Calculated properties

We ran WC on MgLu2B6 in P63/mmc and found that its N(E) within ~0.4 eV of E_F is 0.278 states/eV per atom. When Ti3Pd5 in P4/mmm (uniaxially strained by +1.2% along [100]) is calculated with EAM (force field), the strain energy E_s is 0.043 meV/atom and the uniaxial tensile stress (negative in compression) is 0.052 GPa. When MnCu14Sn in P4/mmm (with the lattice vectors of MnNi14Sn) is calculated with r2SCAN, the N(E) within ~0.4 eV of E_F is 0.298 states/eV per atom, the degree of spin polarisation around E_F is -10.36 % and the max. atomic spin moment m_s is 3.950 Bohr magnetons. Measurements on Al6C3N2 (R-3m) at ambient pressure find a = 3.248, c = 40.03 Å (diffraction) and a density of 3.076 g/cm³ (X-ray density, X-ray diffraction). We ran r2SCAN on Al6C3N2 in R-3m (at 12 GPa) and found that its cell length a is 3.189 angstrom, its lattice parameter c is 39.43 angstrom, its ρ_calc is 3.242 g/cc, its mean nearest-neighbour distance is 1.866 angstrom, its shortest Al nearest-neighbour distance is 1.791 angstrom and its longest Al bond length in the first coordination shell is 1.962 angstrom. When BaNi3 in R-3m is calculated with MACE-MPA-0 (machine-learned potential), the modulus of rigidity (Hill average) is 32.47 GPa, the E_Hill is 83.98 GPa, the elastic constant C11 is 168.4 GPa, the elastic constant C12 is 53.48 GPa, the elastic constant C13 is 15.13 GPa and the elastic constant C33 is 122.2 GPa. When Ti5PbSi2 in I4/mcm is calculated with r2SCAN, the formation energy per atom is -0.55 eV/atom. When Zn4N in Pm-3m is calculated with PBEsol (remark: without LO-TO splitting), the highest Γ-point phonon frequency is 428 1/cm. Measurements on C3Cl3N3 (Pmmn) find a volume of 21.63 Å³/atom (diffraction). When C3Cl3N3 in C2/c is calculated with rVV10, the volume is 16.7 A^3/atom. We ran MACE-MPA-0 (machine-learned potential) on Sn2TiGe3Se12 in P1 and found that its lowest q = 0 optical phonon frequency ν_opt (minus sign if imaginary) is 22.28 1/cm. When La2YScO6 in P-6m2 is calculated with PBEsol, the average electron effective mass is 0.53 m_e. When BeZnTe2 in P-4m2 (+1.5% biaxial strain in the (001) plane, other dimensions held) is calculated with HSE06@PBE, the calculated band gap is 2.49 eV. We ran PBEsol on Ni2CuIn4 in R-3m (on the lattice of Ni2AuIn4) and found that its bulk modulus B_0 is 70 GPa. When CsBe4As3 in P4/mmm is calculated with r2SCAN, the formation energy per atom is -0.35 eV/atom. We ran r2SCAN on Ag2CuRu2 in I4/mmm and found that its N(E) within ~0.2 eV of E_F is 0.700 states/eV per atom. We ran WC on Ge3Si2C in P3m1 (at 2 GPa) and found that its calculated band gap is 0.00 eV. We ran LAK on Ga3B2SbN3As3 in P31m (at 4.5 GPa) and found that its calculated band gap is 0.00 eV. When Ba4Mg3Cd in P4/mmm is calculated with PBEsol, the elastic constant C33 is 24.92 GPa, the elastic constant C44 is 19.34 GPa, the ν (Hill average) is 0.260, the longitudinal wave velocity of the polycrystalline aggregate is 2.909 km s⁻¹, the shear sound speed (polycrystalline) is 1.657 km s⁻¹ and the Θ_D (elastic) is 162.7 K. We ran SevenNet-0 (machine-learned potential) on SnCd3STe3 in P3m1 and found that its volume is 35.2 A^3/atom. When C12H14N4O2 in P21/c (at 3 GPa) is calculated with HSE06+D3, the calculated band gap is 4.10 eV. When Ga7P5Sb2 in R3m (-0.75% biaxial strain in the (10-10) plane) is calculated with SevenNet-l3i5 (machine-learned potential), the strain energy E_s is 0.954 meV/atom and the average in-plane stress (tensile positive) is -0.883 GPa. When Sr2LaTaO6 in R-3 is calculated with DD-r2SCANH, the calculated band gap is 6.05 eV. When Ba2CuAgSb2 in P-6m2 is calculated with B3PW91, the calculated band gap is 0.89 eV. When V4C3O in R-3m is calculated with PBEsol+DMFT, the highest long-lived on-site d-electron moment in the paramagnetic (PM) phase is 0.259 Bohr magnetons, the largest unscreened (instantaneous) d-shell local moment is 1.796 Bohr magnetons and the QP mass enhancement is 1.322. When Mo2SSe3 in P3m1 (biaxially strained by +3% in the (0001) plane, cell otherwise fixed) is calculated with GFN1-xTB (tight binding) (remark: doubtful: it relaxed to a cell whose proportions differ from the given one's by over 8%), the lowest q = 0 optical phonon frequency ν_opt (minus sign if imaginary) is 11.92 1/cm.